Simulation summary

- Ag3LaZr2 [P4/mmm]: HSE06 density of states within about 0.2 eV of the Fermi level 0.817 states/eV per atom
- CsSbSn [#186]: r2SCAN mean electron effective mass 0.19 m_e
- C3H5ClN2O [P21/c]: r2SCAN+rVV10 calculated band gap 4.7 eV
- HfIr6Sn [#123]: mBEEF density of states within about 0.2 eV of the Fermi level 0.723 states/eV per atom
- Co2O7P2 [#14]: PBEsol (remark: doubtful: the gap is so narrow that the bands may be inverted) mean electron effective mass 5.68 m_e
- Na2ThSb2 [P-3m1]: MACE-MPA-0 (machine-learned potential) bulk modulus 41 GPa
- AgC5N6H3 [P21/c], +1.2% uniaxial strain along [001]: r2SCAN+rVV10+SOC volume 10 Å³/atom; vs measured: unstrained AgC5N6H3 (P21/c): volume 10.72 Å³/atom (273 K, diffraction)
- ordered LiTaSe0.5Te1.5 [#156], at 1 gigapascals: TASK (remark: doubtful) hole mass (harmonic mean over directions) 0.679 m_e
- Cu4HfZn [#216], uniaxial [110] strain of -1.5%: HSE06 calculated band gap 0.0 eV
- Au2PtSc3 [#123]: LDA (remark: doubtful) density of states within about 0.2 eV of the Fermi level 0.783 states/eV per atom
- AgHfPt6 [#65], P4/mmm ordered phase: PBEsol density of states within about 0.4 eV of the Fermi level 0.777 states/eV per atom
- Be2HgSe5Zn2 [#160]: r2SCAN mean electron effective mass 0.16 m_e
- CoMnNbSi2 [#119], constrained to the MnCoZrSi2 lattice: HSE12s calculated band gap 0.0 eV
- BCdLiN2 [#119]: LDA mean electron effective mass 0.46 m_e
- ordered Mg0.5Hg0.25Zn0.25S [#160]: r2SCANh calculated band gap 2.2 eV
- Ba2Pd3 [#166]: MACE-MPA-0 (machine-learned potential) lowest optical phonon at the zone centre (negative if imaginary) 45.80 cm⁻¹